DFT results

formula & space group & system & method & remark & result & experiment \\
\hline
NbInBa2O6 & Amm2 & - & SevenNet-0 (machine-learned potential) & - & lowest zone-center optical phonon frequency (negative if imaginary) 71.95 cm-1 & - \\
ordered Cd0.25Zn0.75O & R3m & +1.5% biaxial strain in the (0001) plane, other dimensions held & GGA-PBEsol & - & strain-induced change in total energy 4.653 meV per atom; mean in-plane stress (negative in compression) 3.963 GPa & - \\
RhNaO2 & R-3m & - & GGA-PBEsol & - & mass per unit volume 4.936 g cm⁻³; mean NN distance 2.070 Å; unit-cell parameter a 3.169 Å; unit cell dimension c 18.33 Å; ⟨d⟩ from the Na site to its 2 NNs 2.123 Å & - \\
K2Sn2PSb & P3m1 & - & PET-MAD-S 1.6 (machine-learned potential) & - & C44 18.61 GPa; polycrystalline Poisson's ratio ν (Hill average) 0.240; longitudinal wave velocity of the polycrystalline aggregate 3.591 km/s; polycrystalline transverse sound velocity 2.101 km/s; Debye temperature from elastic wave velocities 216.3 K & - \\
Zr2HfSr3O9 & P4/mmm & - & SevenNet-0 (machine-learned potential) & - & cell volume per atom 14.6 Å^3/atom & - \\
IrNa4O4 & I4/m & - & SevenNet-0 (machine-learned potential) & - & cell volume per atom 14.2 Å^3/atom & - \\
MoSi2C3 & Imm2 & -2.25% uniaxial strain along [100] & MACE-MPA-0 (machine-learned potential) & - & strain-induced change in total energy 5.111 meV per atom; uniaxial stress σ (positive in tension) -6.377 GPa & - \\
SbVAs2Cl2 & P-6m2 & - & LAK & - & highest spin magnetic moment among all atomic sites 0.803 Bohr magnetons & - \\
ZnFe4VO8 & Imm2 & - & PBE+U & - & cell volume per atom 11.2 Å^3/atom & - \\
Sn3SeTe2 & P-3m1 & -0.75% biaxial strain in the (0001) plane & PET-OMAD-S (machine-learned potential) & - & lowest zone-center optical phonon frequency (negative if imaginary) 32.16 cm-1 & - \\
W2HfN3 & P-3m1 & - & PET-OMAD-S (machine-learned potential) & without LO-TO splitting & ω_max(Γ) 627 cm-1 & - \\
Mo3NaSe3 & P63/m & -1.5% biaxial strain in the (11-20) plane & GFN1-xTB (tight binding) & - & cell volume per atom 18.6 Å^3/atom & - \\
Zr2SrPbO6 & Pmm2 & - & MACE-MPA-0+D3(BJ) (machine-learned potential) & - & E_f -3.04 eV atom⁻¹ & - \\
MoPt2-type Pt2V & - & +2.4% biaxial strain in the (100) plane & r²SCAN & - & cell volume per atom 14.9 Å^3/atom & unstrained Pt2V (Immm): volume 14.39 Å³/atom (diffraction) \\
SnInMn6C2 & P4/mmm & - & SevenNet-0 (machine-learned potential) & - & bulk elastic modulus 169 GPa & - \\
Sn2TiZrTe8 & - & 2D form & HSE & - & calculated energy band gap 0.00 eV & - \\